Compound  Space group  System  experiment  Theory  Remark  Result
intermetallic AuPd2Zn  #139  -  -  DFT (PBEsol)  -  density of states within about 0.2 eV of the Fermi energy 0.292 states/eV per atom; average vF 8.072 10⁵ m/s; GH 41.74 GPa; Young's modulus E in the Hill approximation 116.0 GPa; C11 204.9 GPa; C12 148.7 GPa
hafnium platinum sulfide (HfPt3S8)  #164  +3% (0001) biaxial strain, out-of-plane dimension fixed  -  HSE06+D3(BJ)  -  lowest zone-center optical phonon frequency (negative if imaginary) 23.54 cm⁻¹
calcium tin telluride (CaSnTe2)  #123  -4.5% (001) biaxial strain, out-of-plane dimension fixed  -  DFT (PBEsol)  -  elastic strain energy 58.45 meV atom⁻¹; ⟨σ∥⟩ (tension positive) -7.486 GPa
fluorite-type barium fluoride  -  fluorite (C1) input geometry  highest zone-centre phonon = 240.9 cm⁻¹ (fluorite, single crystal, 300 K, Raman spectroscopy)  DFT (r2SCAN)  without LO-TO splitting  highest Γ-point phonon frequency 243 cm⁻¹
Si2S3O  #5  biaxial ε∥ = +3%, (010) plane  -  PET-OMAD-S (machine-learned potential)  without LO-TO splitting  highest Γ-point phonon frequency 926 cm⁻¹
intermetallic Nb5Ag  #65  [100] axis strained uniaxially by -1.5%  -  DFT (r2SCAN)  -  lowest zone-center optical phonon frequency (negative if imaginary) 100.3 cm⁻¹
In3PSb2  #44  -  -  hybrid DFT (HSE06)  -  calculated Eg (direct) 0.379 eV
VHf2Si2Ge  #65  -  -  DFT (PBEsol)  -  incompressibility 138 GPa
Cs2K2Mg4Bi3Sb  I4mm  -  -  DFT (r2SCAN)  -  calculated energy band gap 0.99 eV
intermetallic NiCu2In  #123  -  -  PET-OMat-S (machine-learned potential)  -  E_form -0.03 eV atom⁻¹
zirconium tantalum carbide (ZrTa5C6)  #164  -  -  hybrid DFT (HSE06)  doubtful: it includes the strain energy of another functional's geometry  E_form -0.81 eV atom⁻¹
Cd3Be3Se2Te4  #156  -  -  PET-MAD-S 1.6 (machine-learned potential)  -  E_form -0.48 eV atom⁻¹
Ti3Bi  Pm-3n  -  -  WC  -  density of states within about 0.2 eV of the Fermi energy 1.788 states/eV per atom
orthorhombic tridymite (silica)  #20  -  volume = 15.08 Å³/atom (diffraction)  MACE-MPA-0 (machine-learned potential)  -  volume per atom 15.8 Å³ per atom
vanadium molybdenum silicide (VMoSi)  #46  -  -  DFT (PBEsol)  -  lowest zone-center optical phonon frequency (negative if imaginary) 146.5 cm⁻¹; dimensionless electron–phonon coupling λel-ph 0.600; electron MFP at room temperature 2.652 nm
intermetallic RuIr3  #139  -  -  r2SCAN+D3(BJ)-ATM  -  density of states within about 0.2 eV of the Fermi energy 0.868 states/eV per atom; average vF 6.660 10⁵ m/s
barium calcium selenide (Ba2CaSe3)  #164  keeping the Ba2CaTe3 lattice  -  DFT (PBEsol)  -  calculated Eg (direct) 2.215 eV
intermetallic ZrIn6  #225  -  -  MACE-MPA-0 (machine-learned potential)  -  lowest zone-center optical phonon frequency (negative if imaginary) 33.67 cm⁻¹
intermetallic Sr3CaMg6Ga2  #160  -  -  DFT (PBEsol)  -  volume per atom 27.1 Å³ per atom
intermetallic HfPtAuCu  #119  -  -  DFT (LDA)  doubtful: it includes the strain energy of another functional's geometry  E_form -0.60 eV atom⁻¹
AlIn3O4  Amm2  -  -  DFT (PBEsol)  -  volume per atom 16.7 Å³ per atom
Bi4Ir4TeSe3  #146  -  -  DFT (PBEsol)  -  directional harmonic mean hole mass ⟨1/mh*⟩⁻¹ 0.299 m_0; GH 71.59 GPa; Young's modulus E in the Hill approximation 181.8 GPa; C11 227.1 GPa; C12 86.19 GPa
Cr2Ir  Cmcm  +1.12% shear strain between [100] and [010]  -  BEEF-vdW  -  calculated energy band gap 0.00 eV
CuSnBi  P63mc  at 1 GPa  -  PET-MAD-S 1.6 (machine-learned potential)  without LO-TO splitting  highest Γ-point phonon frequency 173 cm⁻¹